YSc3In2N6 (P2/m); r2SCAN; calculated widest gap near the Fermi level: 1.264 eV; calculated gap between filled and empty levels: 1.264 eV
CuCNS (P63mc), Te substituting for S, 1 in 8; PBEsol; calculated widest gap near the Fermi level: 1.754 eV; calculated gap between filled and empty levels: 1.754 eV; vs measured: undoped CuCNS (P63mc): band gap = 3.6 eV
Y6ScInN8 (P2/m); r2SCAN+SOC; calculated widest gap near the Fermi level: 0.881 eV; calculated gap between filled and empty levels: 0.881 eV
CaMgGa2Al (I-4m2), (100) surface, 10.6 Å film; r2SCAN; surface energy: 1.04 J/m2
HfZr2N (Immm), (010) surface, film 4.4 angstroms in thickness; PBEsol; work function: 3.35 eV
AgCl (R3m), copper substitutional on silver (CuAg) (site 1 of 4), substituted fraction x = 1/16; revPBE0; calculated widest gap near the Fermi level: 3.135 eV; calculated gap between filled and empty levels: 3.135 eV; vs measured: undoped AgCl (rock-salt, Fm-3m): band gap = 3.2 eV (300 K, indirect)
SrH4N2 (I41/amd); optPBE-vdW; volume: 11.9 Å³/atom; vs measured: volume = 11.58 Å³/atom (diffraction)
Ga2TeS (Cm), mercury substitutional on gallium (HgGa) (site 1 of 6), substituted fraction x = 1/18; HSE06+D3(BJ); substitution energy: 1.73 eV
Si4C3Sn (R3m), (11-20) surface, film 5.0 angstroms in thickness; r2SCAN; surface energy: 1.47 J/m2
Ni7PtSn8 (P-3m1); PET-OMat-S (machine-learned potential); transverse speed of sound in a polycrystal: 1.989 km/s; elastic Debye temperature: 254.7 K
MoWCl6Br2 (Imm2); r2SCAN+rVV10; volume: 24.3 Å³/atom
MgPd6Ag5 (Cmmm), (010) surface, 12.0 Å film; HSE06 (remark: doubtful: it includes the strain energy of another functional's geometry); surface energy: 1.07 J/m2
Mg6In2N (Fm-3m), (111) surface, film 5.1 angstroms in thickness; r2SCAN; mean distance to the nearest neighbour: 2.369 Å; distance between the film's outermost nuclei: 2.993 Å; shortest distance between two atoms: 2.149 Å
Mg3Y2Cu (P63/mmc), (10-10) surface, 10.2 Å film; HSE06; calculated band gap: 0.00 eV
SrO, (10-11) film, thickness of about 15 Å, with substitution of the outermost O by S; HSE06; electron affinity: 4.98 eV
Ge4SSe3 (Cmc21); HLE16; mean electronic relative permittivity: 11.57; long-wavelength refractive index (mean over directions): 3.402